DFT results

With TASK, we obtain for Ta2WO8 (Cm) (+0.75% biaxial strain in the (001) plane) a calculated direct band gap of 2.688 eV.
Calculations on zincblende AlN (under uniaxial strain of -2% in the [110] direction) with HSEsol yield a calculated direct band gap of 5.635 eV, a strain energy E$_{s}$ of 4.527 meV/atom and a uniaxial stress (tension positive) of -7.164 GPa. Experiment gives AlN (F-43m) a smallest direct gap of 5.93 eV (film, spectroscopic ellipsometry).
With r2SCANh, we obtain for GaB$_{2}$P$_{3}$ (P3m1) (biaxially strained by -0.8% in the (0001) plane) a calculated direct band gap of 2.163 eV, a strain energy E$_{s}$ of 1.884 meV/atom and an average of the two in-plane principal stresses (tension taken as positive) of -2.566 GPa.
Calculations on RhNbO4 (I41md) with DD-RSH-CAM+SOC yield a calculated direct band gap of 3.197 eV.
With PBEsol+D3, we obtain for CdIn$_{2}$GeN$_{4}$ (I$\bar{4}$2m) (at the lattice parameters of ZnIn$_{2}$GeN$_{4}$) a calculated direct band gap of 0.493 eV.
With evGW0@r2SCAN, we obtain for gamma-InSe (external pressure of 4.5 GPa) a calculated direct band gap of 1.518 eV. Experimentally, InSe (rhombohedral, R3m) at ambient pressure has a smallest direct gap of 1.35 eV.
Calculations on B4 ZnO (under uniaxial strain of +2% in the [11$\bar{2}$0] direction) with LDA (VWN) yield a calculated direct band gap of 0.725 eV. Measurements on unstrained ZnO (P63mc) find a band gap of 3.37 eV (powder, 10 K, photoluminescence).
With hybrid DFT (HSE06), we obtain for AlVO$_{4}$ (C2/m) a calculated direct band gap of 4.376 eV.
With hybrid DFT (HSE06), we obtain for Al$_{2}$AsSb (P3m1) a calculated direct band gap of 0.993 eV and a direction-averaged hole mass m$_{h}$ (harmonic mean) of 0.254 m₀.
With B3PW91, we obtain for CsNaLiAs (R3m) a calculated direct band gap of 1.029 eV.
Calculations on BaSrMgAs$_{2}$ (Cmc2$_{1}$) (external pressure of 2 GPa) with HISS+SOC yield a calculated direct band gap of 1.853 eV.
Calculations on LaLuNb$_{2}$O$_{8}$ (Cm) ((001) plane strained biaxially by +2%, remaining dimensions unchanged) with HISS yield a calculated direct band gap of 5.289 eV.
With HSEsol, we obtain for beta-V$_{2}$O$_{5}$ (P2$_{1}$/m) (+2.4% axial strain along [100] at fixed cross-section) a calculated direct band gap of 3.208 eV. In experiments on unstrained V2O5 (Pmmn), the smallest direct gap is 2.3 eV (powder, diffuse reflectance).
With hybrid DFT (HSE06), we obtain for Na$_{4}$SSe (R$\bar{3}$m) a calculated direct band gap of 3.142 eV.
With r2SCAN+D3(BJ), we obtain for PdS2Cl6 (P-1) (at 4 GPa) a calculated direct band gap of 1.351 eV.
With DFT-PBEsol, we obtain for InAl$_{2}$PAs$_{2}$ (Imm2) a calculated direct band gap of 1.434 eV.